Computed values

Q: What does HSE12 give for BaCuZnGe2 (I-4m2) (remark: without LO-TO splitting)?
A: The top zone-centre optical mode is 196 cm-1.

Task: estimate the DFT-PBEsol result for ZnCo2Sc3 (P4/mmm) (remark: not the ground state; doubtful; without LO-TO splitting).
Answer: top zone-centre optical mode 288 cm-1

Task: estimate the DFT-PBEsol result for Sr2SH2 (I4/mmm) (remark: without LO-TO splitting).
Answer: top zone-centre optical mode 961 cm-1

Task: estimate the PET-MAD-S 1.6 (machine-learned potential) result for ZrW2C2 (Immm) (remark: without LO-TO splitting).
Answer: top zone-centre optical mode 685 cm-1

Task: estimate the DFT (LDA) result for RbN3 (R-3m) (remark: without LO-TO splitting).
Answer: top zone-centre optical mode 2180 cm-1
In experiments on RbN3 (I4/mcm), the highest zone-centre phonon is 2008 cm⁻¹ (infrared).

Task: estimate the WC result for ZnLaGe (P63/mmc) (remark: without LO-TO splitting).
Answer: top zone-centre optical mode 255 cm-1

Task: estimate the DFT-PBEsol result for Al2GaMg2 (P2/m) (remark: without LO-TO splitting).
Answer: top zone-centre optical mode 354 cm-1

Task: estimate the DFT-PBEsol result for HfPbSe3 (Amm2) (remark: without LO-TO splitting).
Answer: top zone-centre optical mode 220 cm-1

Task: estimate the MACE-MPA-0 (machine-learned potential) result for GaV2S4 (Fd-3m) (remark: not the ground state; without LO-TO splitting).
Answer: top zone-centre optical mode 351 cm-1

Task: estimate the DFT-r2SCAN result for Ga6NiEu (P4/mmm) (remark: without LO-TO splitting).
Answer: top zone-centre optical mode 262 cm-1

Q: What does SevenNet-0 (machine-learned potential) give for PdNi11Nb2Ca2 (I4/mmm) (remark: without LO-TO splitting)?
A: The top zone-centre optical mode is 286 cm-1.

Task: estimate the DFT-r2SCAN result for K7Li5Sb4O16 (P2) (remark: without LO-TO splitting).
Answer: top zone-centre optical mode 672 cm-1

Task: estimate the HISS result for K2Li2HfTe4 (C2/m) (remark: without LO-TO splitting).
Answer: top zone-centre optical mode 377 cm-1

Q: What does SevenNet-l3i5 (machine-learned potential) give for PdHf2Si2 (P4/mbm) (remark: without LO-TO splitting)?
A: The top zone-centre optical mode is 457 cm-1.

Q: What does PET-OMat-S (machine-learned potential) give for Cr9Ir (C2/m) (remark: without LO-TO splitting)?
A: The top zone-centre optical mode is 306 cm-1.

Q: What does MACE-MPA-0 (machine-learned potential) give for Pt2AuAl (P4/mmm) (remark: without LO-TO splitting)?
A: The top zone-centre optical mode is 298 cm-1.